GeSb3 (No. 166)
functional: PBEsol
near-Fermi-level density of states (DOS, window half-width ≈ 0.4 eV): 0.395 states/eV per atom
elastic stiffness constant C11: 82.31 GPa
elastic stiffness constant C12: 49.81 GPa
elastic stiffness constant C13: 25.88 GPa
elastic stiffness constant C33: 44.18 GPa
elastic stiffness constant C44: -10.22 GPa

B2Ba2O6Sr (No. 12)
functional: N12
formation energy from the elements: -2.84 eV atom⁻¹

Mo4S2Se3Te3 (No. 6)
functional: SCAN+rVV10
formation energy from the elements: -0.59 eV atom⁻¹

Ti4Ni2P3 (Amm2), (010) surface, 21.4 Å film
functional: MACE-MPA-0 (machine-learned potential)
surface energy γ: 1.97 J/m²

NpOS (P4/nmm), neutral Np vacancy, 24-atom cell, from the pure elements
functional: r2SCAN
defect formation energy: 8.44 eV

V3WMo4 (P4/mmm), neutral V vacancy (site 2 of 3), 32-atom cell
functional: r2SCAN
near-Fermi-level density of states (DOS, window half-width ≈ 0.4 eV): 0.727 states/eV per atom

Ag9Al2Zn (No. 123), Pd substituting for Ag (site 3 of 4), 1 in 18
functional: LDA
near-Fermi-level density of states (DOS, window half-width ≈ 0.4 eV): 0.310 states/eV per atom

Ge3Ni2O8 (110) surface (No. 12), 14.6 Å film
functional: vdW-DF2
maximum spin magnetic moment on a single atom: 1.617 μ_B

Nb8Mn (I4/mmm), (100) surface, 4.8 Å film
functional: HSE06
remark: doubtful: it includes the strain energy of another functional's geometry
surface energy γ: 2.49 J/m²

Sn2SrTe3 (100) surface (No. 71), 9.1 Å film
functional: r2SCAN+SOC
remark: doubtful: it includes the strain energy of another functional's geometry
surface energy γ: 0.26 J/m²

Al2AsIn4N5 (No. 8), neutral In-site vacancy (site 1 of 4), 36-atom cell
functional: PBEsol
near-Fermi-level density of states (DOS, window half-width ≈ 0.4 eV): 0.209 states/eV per atom

BiCa2O4 (No. 227), neutral Bi-site vacancy, 56-atom cell
functional: PBEsol+D3(BJ)
near-Fermi-level density of states (DOS, window half-width ≈ 0.4 eV): 0.246 states/eV per atom

Ag2BaIn4Rh (No. 166)
functional: PBEsol
wavenumber of the lowest-lying optical phonon at the Brillouin zone centre (negative if imaginary): 50.64 cm-1

P4PdSi3 (No. 121), Ge substituting for Si (site 2 of 2), 1 in 12
functional: PBEsol
theoretical widest band gap in the vicinity of the Fermi level: 0.306 eV
theoretical highest occupied to lowest unoccupied eigenvalue gap: 0.306 eV

AgFeSc2 (No. 123)
functional: r2SCAN
formation energy from the elements: -0.13 eV atom⁻¹

PuSb2 (110) surface (No. 64), 6.5 Å film
functional: optPBE-vdW
WF: 4.11 eV

LaPPt2Sn (No. 67), C substituting for P, 1 in 6
functional: PET-OMat-S (machine-learned potential)
energy of substitution: 3.40 eV

C4F2O2Tl (No. 2)
functional: PBEsol
length of lattice vector a: 3.783 Å
length of lattice vector b: 6.872 Å
length of lattice vector c: 10.10 Å
observed: a = 3.718, b = 6.76, c = 10.202 Å (293 K, X-ray diffraction, on the paper's own axes)

F6OsRb2 (No. 164), neutral native F interstitial, 27-atom cell, from the pure elements
functional: LDA
remark: doubtful: it includes the strain energy of another functional's geometry
defect formation energy: -2.49 eV

Cd3SnTe4 (No. 221)
functional: MACE-MPA-0 (machine-learned potential)
bulk modulus B_0: 42 GPa

CLa3Pb (No. 166), Bi substituting for Pb, 1 in 7
functional: r2SCAN+SOC
remark: doubtful: it includes the strain energy of another functional's geometry
energy of substitution: -0.23 eV

Sb2Sr2Te (101) surface (No. 139), 16.6 Å film
functional: PBEsol
surface energy γ: 0.44 J/m²

LiO2Ta (11-20) surface (No. 194), 7.2 Å film
functional: TASK
EA: 1.98 eV

Mg8Rh2Au (P-1)
functional: PBEsol
near-Fermi-level density of states (DOS, window half-width ≈ 0.4 eV): 0.356 states/eV per atom